Ag3Sb (Pmm2) by DFT (LDA) (remark: doubtful: it includes the strain energy of another functional's geometry) -> formation energy 0.13 eV per atom; vs lab value: formation enthalpy 0.841 kJ/mol (298.15 K, solid-state galvanic cell)